Simulation summary

Q: What does DFT-PBEsol give for CaF2 (calcium fluoride) (Fm-3m) (+2% uniaxial strain along [001])?
A: The static relative permittivity is 8.1.
In the lab, CaF2 (Fm-3m) shows a static permittivity of 6.8 (at 300 K, by the method of substitution, on single crystals).

Task: estimate the DFT-PBE result for ordered Ga0.2Al0.8P (I-4m2) (+1% biaxial strain in the (001) plane).
Answer: static relative permittivity 11.0

Q: What does DFT-PBE give for Mg4ZnO5 (C2/m)?
A: The static relative permittivity is 13.2.

Q: What does DFT (LDA) give for Be2MgAs2 (P-3m1)?
A: The static relative permittivity is 18.2.

Task: estimate the DFT-PBEsol result for kalsilite (KAlSiO4) (P63) (+2% biaxial strain in the (0001) plane, other dimensions held).
Answer: static relative permittivity 8.2

Task: estimate the DFT-PBEsol result for ordered Sn0.5Ge0.5O2 (Cmmm) (+2% biaxial strain in the (001) plane) (remark: doubtful).
Answer: static relative permittivity 14.6

Task: estimate the DFT-PBEsol result for Mg5ZnO6 (P31m) (at 20 GPa).
Answer: static relative permittivity 6.4

Q: What does DFT-r2SCAN give for tetragonal LiH2N (-4.5% biaxial strain in the (110) plane)?
A: The static relative permittivity is 6.2.

Task: estimate the DFT-PBE result for AlGaInN3 (P3m1) (remark: doubtful).
Answer: static relative permittivity 12.2

Task: estimate the DFT-PBE result for ordered Sn0.5Si0.5O2 (I-4).
Answer: static relative permittivity 5.1

Q: What does DFT-PBEsol give for Ti2N2O (Cmc21) (on the lattice of Ge2N2O)?
A: The static relative permittivity is 12.2.

Task: estimate the DFT-PBEsol result for TiGe3O8 (Immm) (on the lattice of SiGe3O8).
Answer: static relative permittivity 21.5

Task: estimate the DFT-PBE result for Zn2MgS2Te (Imm2) (remark: doubtful).
Answer: static relative permittivity 9.7

Q: What does DFT-PBEsol give for PbZrBa2O6 (Fm-3m) (+2% biaxial strain in the (111) plane)?
A: The static relative permittivity is 68.2.

Q: What does DFT-PBEsol give for ZnK4P2 (R-3m) (+1% biaxial strain in the (0001) plane, other dimensions held) (remark: doubtful)?
A: The static relative permittivity is 8.8.

Task: estimate the DFT-PBE result for orthorhombic zinc silicon nitride.
Answer: static relative permittivity 10.0